Simulation summary

Task: estimate the PBE+D3(BJ) result for W3MoSe8 (tungsten molybdenum selenide) in Pmm2 (-3% [010] uniaxial strain).
Answer: lattice constant a 3.288 Å, lattice constant b 12.39 Å, lattice constant c 5.695 Å, density 9.157 g/cm³, mean distance to the nearest neighbour 2.530 Å and shortest distance from W to its first shell of neighbours 2.526 Å

Q: What does rSCAN give for Al2InGaO6 in P-6m2 (remark: doubtful)?
A: The hole mass (harmonic mean over directions) is 1.826 m_e.

Task: estimate the GGA-PBE result for Ni2AlSb (nickel aluminum antimonide) in P4mm (+3% biaxial strain parallel to (100)).
Answer: volume 15.1 Å³ per atom

Task: estimate the r²SCAN result for Sc4GaN5 (scandium gallium nitride) in C2/m.
Answer: volume 11.0 Å³ per atom

Q: What does GGA-PBEsol give for Ti5C2N3 in I4/mmm?
A: The formation energy is -1.56 eV per atom.

Task: estimate the CHGNet 0.3.0 (machine-learned potential) result for SiGe in Cm (+2% biaxial strain in the (001) plane).
Answer: volume 22.4 Å³ per atom

Task: estimate the GGA-PBE result for WPtS4 in P2/m (remark: doubtful: it includes the strain energy of another functional's geometry).
Answer: formation energy -0.37 eV per atom

Q: What does PBE0 give for P-Cu2WS4 (-1.5% biaxial strain parallel to (001))?
A: The calculated band gap is 2.83 eV.
When Cu2WS4 (I-42m) is measured, the optical gap is 2.1 eV (roughly, at an unstated temperature, by diffuse reflectance, on a powder).

Q: What does RPBE give for NiAu2Sn in F-43m?
A: The density of states within about 0.2 eV of the Fermi level is 0.569 states/eV per atom and the mean Fermi velocity is 6.082 10⁵ m/s.

Task: estimate the GGA-PBEsol result for Ta3NbC4 (tantalum niobium carbide) in I4/mmm (-0.75% [100] uniaxial strain).
Answer: lattice constant c 8.906 Å, density 13.02 g/cm³, mean distance to the nearest neighbour 2.203 Å, shortest distance from Nb to its first shell of neighbours 2.203 Å, longest distance from Nb to its first shell of neighbours 2.238 Å and mean transverse strain 0.094 %

Task: estimate the GGA-PBEsol result for LiIn5Te8 in C2.
Answer: hole mass (harmonic mean over directions) 0.233 m_e

Task: estimate the PET-OMat-S (machine-learned potential) result for the Ag-Au-Sn compound Ag5AuSn2 in Pm.
Answer: formation energy -0.04 eV per atom

Q: What does SCAN give for a 2D sheet of Bi2S3 (bismuth sulfide)?
A: The mean electron effective mass is 0.25 electron masses.

Q: What does PW91 give for GdGa3B3 (gadolinium gallium boride) in R3m?
A: The net magnetic moment is 1.06 μB per atom.

Q: What does MACE-MPA-0 (machine-learned potential) give for the Co-Pd-Fe compound CoPdFe in P-3m1?
A: The shear modulus (Hill average) is 65.50 GPa, the Young's modulus (Hill average) is 173.4 GPa, the elastic constant C11 is 283.0 GPa, the elastic constant C12 is 120.9 GPa, the elastic constant C13 is 93.49 GPa and the elastic constant C33 is 292.9 GPa.

Q: What does MACE-MPA-0 (machine-learned potential) give for cubic perovskite BaZrO3 ((111) biaxial strain, ε_∥ = +2%, ε_⊥ = 0)?
A: The energy relative to the unstrained cell is 12.77 meV/atom and the mean in-plane stress, positive in tension is 6.326 GPa.

Task: estimate the PBE0 result for Sr2BiTaO6 (strontium bismuth tantalum oxide) in Pmm2.
Answer: calculated band gap 3.37 eV

Q: What does LDA give for CdInAlO4 (cadmium indium aluminum oxide) in Imma (remark: doubtful)?
A: The hole mass (harmonic mean over directions) is 1.377 m_e.

Task: estimate the GGA-PBE result for hcp Al in P63/mmc.
Answer: volume 16.6 Å³ per atom
In experiments on Al (Fm-3m), the volume is 16.41 Å³/atom (diffraction).

Task: estimate the r2SCAN+rVV10 result for half-Heusler YNiBi in F-43m (+1.5% biaxial strain in the (001) plane).
Answer: lowest optical phonon at the zone centre (negative if imaginary) 141.7 cm⁻¹

Task: estimate the LAK result for LaRh2InSb (lanthanum rhodium indium antimonide) in I4mm.
Answer: density of states within about 0.2 eV of the Fermi level 0.570 states/eV per atom

Q: What does PET-MAD-S 1.6 (machine-learned potential) give for Ti3Ge2Si in P6_3/mmc?
A: The lowest optical phonon at the zone centre (negative if imaginary) is 76.72 cm⁻¹.

Q: What does PET-OMat-S (machine-learned potential) give for SnGe2Si3N8 in Pm?
A: The formation energy is -0.48 eV per atom.

Task: estimate the GGA-PBE result for trigonal LiNbO3 (-1.5% [11-20] uniaxial strain).
Answer: lowest optical phonon at the zone centre (negative if imaginary) 143.9 cm⁻¹